Stillinger-Weber (force field) run on zinc-blende CdTe (F-43m), +0.75% (001) biaxial strain (remark: without LO-TO splitting) finished: highest zone-center phonon = 169 cm-1 [experiment: unstrained CdTe (F-43m): highest zone-centre phonon = 141 cm⁻¹ (Raman scattering)]
DFT (PBE) run on rhombohedral TiZrGe2 (R-3m), uniaxial strain ε = -1.6% along [0001] finished: lattice constant a = 3.842 Å, lattice constant c = 17.81 Å, density = 6.221 g/cm³, mean distance to the nearest neighbour = 2.640 Å, shortest distance from Ti to its first shell of neighbours = 2.610 Å, longest distance from Ti to its first shell of neighbours = 2.610 Å
PBE+D3(BJ) run on CuI (P4/nmm), -1% uniaxial strain along [110] finished: mean transverse strain = 0.508 %
PBE+D3(BJ) run on trigonal ZrSnSe4 (P-3m1) finished: formation energy = -0.85 eV/atom
DFT (PBEsol) run on In3Ga4N2As5 (R3m) finished: formation energy = -0.06 eV/atom
DFT (PBEsol) run on monoclinic Zn2HgBeTe4 (C2) finished: volume = 27.9 Å³/atom
vdW-DF2 run on YNiBi (F-43m), on the lattice of YPdBi (remark: without LO-TO splitting) finished: highest zone-center phonon = 129 cm-1
DFT (LDA) run on rutile GeO2 (P42/mnm), +0.8% (001) biaxial strain finished: strain normal to the (001) plane = -0.488 %
HSE06@PBE run on Hf2ZrS4Se2, sheet, +3.2% uniaxial strain along a shortest lattice vector finished: calculated smallest direct gap = 2.238 eV
MACE-MPA-0+D3(BJ) (machine-learned potential) run on tetragonal B2AsSb (P-4m2), -1% (001) biaxial strain finished: energy relative to the unstrained cell = 1.694 meV/atom, mean in-plane stress, positive in tension = -1.776 GPa
PBEsol0 run on cubic PbTiO3 (Pm-3m), started as Pmmm (remark: doubtful: it includes the strain energy of another functional's geometry) finished: energy relative to the Pm-3m structure = 0.04 meV/atom
DFT (PBEsol) run on PbSn4Se5 (I4/mmm), +1.2% biaxial strain in the (001) plane finished: energy relative to the unstrained cell = 3.428 meV/atom, mean in-plane stress, positive in tension = 1.701 GPa
DFT (PBEsol) run on L21 AlCu2Zr finished: density of states within about 0.2 eV of the Fermi level = 0.326 states/eV per atom, mean Fermi velocity = 6.974 10⁵ m/s
DFT (PBE) run on SnSiO4 (F-43m) finished: formation energy = -1.81 eV/atom
DFT (PBEsol) run on tetragonal PbHfBa2O6 (P4/mmm) finished: shear modulus (Hill average) = 86.92 GPa, Young's modulus (Hill average) = 217.3 GPa, elastic constant C11 = 285.7 GPa, elastic constant C12 = 76.09 GPa, elastic constant C13 = 76.35 GPa, elastic constant C33 = 275.5 GPa
DFT (PBEsol) run on MoWS4, atomically thin sheet, uniaxial ε = +1.5% along the shortest lattice translation finished: electron effective mass = 0.39 m_e
DFT (PBEsol) run on GeSe, atomically thin sheet, isotropic in-plane strain of +3.2% finished: hole mass (harmonic mean over directions) = 0.262 m_e, energy relative to the unstrained cell = 15.31 meV/atom, mean in-plane stress, positive in tension = 1.757 N/m
DFT (LDA) run on hexagonal BaS (P63/mmc), input structure: wurtzite (B4) finished: formation energy = -2.10 eV/atom [experiment: BaS (Fm-3m): formation enthalpy = -460 kJ/mol, or -2.38 eV/atom (298 K)]
DFT (r2SCAN) run on rhombohedral Pt4NaSb2 (R-3m) finished: formation energy = -0.33 eV/atom
PBE+D3(BJ) run on trigonal MoTaS2Se2 (P3m1), ε_biax = -4.5% in the (0001) plane, all other strains zero finished: mean distance to the nearest neighbour = 2.446 Å, shortest distance from Se to its first shell of neighbours = 2.512 Å, longest distance from Se to its first shell of neighbours = 2.558 Å
DFT (PBE) run on tetragonal V4TiSi3 (I4/mcm), +1.5% (001) biaxial strain finished: lattice constant a = 9.683 Å, lattice constant c = 4.677 Å, density = 5.088 g/cm³, mean distance to the nearest neighbour = 2.481 Å, shortest distance from Ti to its first shell of neighbours = 2.339 Å, longest distance from Ti to its first shell of neighbours = 2.614 Å
DFT (PBEsol) run on fluorite-type LaH2 (Fm-3m) (remark: without LO-TO splitting) finished: highest zone-center phonon = 964 cm-1
DFT (PBEsol) run on In2AlN3 (P3m1) finished: calculated smallest direct gap = 0.303 eV
PET-OMat-S (machine-learned potential) run on rhombohedral Zr2Hf3N5 (R-3m), uniaxial strain ε = -1.5% along [010] finished: volume = 11.8 Å³/atom